DFT results

Calculations on ThRe2Ge2 (space group I4/mmm) with r2SCAN yield an average volume per atom of 19 A^3/atom.
With HSE06, we obtain for Li2Be(CN2)2 (space group Ccce) a low-frequency dielectric constant of 6.
Calculations on CaLa2Bi3 (space group Immm) with r2SCAN+rVV10 yield a ρ_calc of 7.32 g/cm3, an energy above the convex hull of competing phases of 81 meV atom⁻¹, a cohesion energy of 4.15 eV atom⁻¹ and an electronic DOS g(EF) of 0.73 per eV per atom.
With r2SCAN+rVV10, we obtain for Sc4CI4Cl (space group C2/m) a ρ_calc of 4.68 g/cm3, an energy above the convex hull of competing phases of 51 meV atom⁻¹, a cohesion energy of 4.48 eV atom⁻¹ and an electronic DOS g(EF) of 0.42 per eV per atom.
Calculations on Sr2SiP4 (space group I-42d) with r2SCAN yield an average volume per atom of 24 A^3/atom.
With a learned potential, at 300 K with vibrations, on a structure that the potential relaxed and DFT didn't, we obtain for Pr2MgAu5Hg2 (space group R-3m) a V(300 K) from an ML potential including phonons of 21.54 A^3/atom.
With r2SCAN, we obtain for Cu20Ge19O30 (space group P2/m) an average volume per atom of 11 A^3/atom.
Calculations on La4OsI4 (space group C2/c) with r2SCAN yield an average volume per atom of 39 A^3/atom.
With r2SCAN, of the electrons alone, at long wavelengths, we obtain for AgBTe2 (space group I-42d) a Δn of 0.107 and an optical refractive index of 3.210.
With r2SCAN+rVV10, we obtain for α-gallium telluride (remark: without LO-TO splitting) a top zone-centre optical mode of 285 cm-1. Experimentally, GaTe (C2/m) has a highest zone-centre phonon of 284 cm⁻¹ (Raman scattering).
Calculations on Y4PdTe4 (space group P-43m) with r2SCAN, for the best-conducting or the mean polarisation (remark: above a zero of ε1 at 2.11 eV that is too damped to count) yield a lowest plasmon resonance energy (max-conductivity or avg. polarization) of 15.72 eV.
With r2SCAN+rVV10, we obtain for hafnium indium carbide MAX phase a ρ_calc of 11.54 g/cm3, an energy above the convex hull of competing phases of -34 meV atom⁻¹, a cohesion energy of 6.77 eV atom⁻¹ and an electronic DOS g(EF) of 0.23 per eV per atom. In experiments on Hf2InC (P63/mmc), the density is 11.57 g/cm³ (theoretical density from lattice parameters).
With r2SCAN+rVV10, we obtain for CuAu-type NaBi a second-largest principal plasma energy ħω_p as a fraction of the largest of 1.
With r2SCAN+rVV10, we obtain for Cs2HgF4 (space group I4/mmm) a lowest optic-mode frequency ω_opt,min of 52 cm-1 and a Reststrahlen band width (Re ε < 0) within 30–330 cm⁻¹ of 40 cm-1.
Calculations on NaTe (space group Cmcm) with r2SCAN+rVV10 yield a formation energy from the elements of -0.8 eV atom⁻¹. Measurements on NaTe (phase not stated) find a formation enthalpy of -173.3 kJ/mol.
Calculations on Cs2Nb3Sn5Br (space group P-6m2) with r2SCAN yield a ρ_calc of 5.04 g/cm3, an energy above the convex hull of competing phases of 127 meV atom⁻¹, a cohesion energy of 3.91 eV atom⁻¹ and an electronic DOS g(EF) of 0.44 per eV per atom.
With r2SCAN, we obtain for BaCuAg (space group P-6m2) a formation energy from the elements of -0.1 eV atom⁻¹.
With r2SCAN, we obtain for Zr2Fe12P7 (space group P-6) (remark: the magnetic order is undecided) a net magnetic moment μ of 0.0 μB per atom.
Calculations on K2Be3As3 (space group P-62m) with r2SCAN+rVV10 yield an average volume per atom of 25 A^3/atom.
With r2SCAN, we obtain for Zr3GeO7 (space group R3m) an electronic part of the relative permittivity (εel) of 5.61, a lowest zone-center optical phonon frequency of 133 cm-1 and a highest Γ-point phonon frequency including LO–TO splitting of 736 cm-1.
With r2SCAN, we obtain for sulvanite-type copper vanadium telluride (space group P-43m) a formation energy from the elements of -0.3 eV atom⁻¹.
With PBEsol, we obtain for CsK2TbCl6 (space group R3) a maximum effective transverse piezoelectric coefficient e31,f of 0.10 C/m2 and a max. harvester FoM e31,f²/ε of 0.2 GPa.
Calculations on Tl2ZnGeO4 (space group I-4) with r2SCAN yield an electron effective mass m* of 0.78 m₀.
With evGW0 from r2SCAN, we obtain for KLiMoO4 (lithium potassium molybdate) (space group Cc) a lowest direct quasiparticle bandgap at the evGW₀ level of 8.06 eV.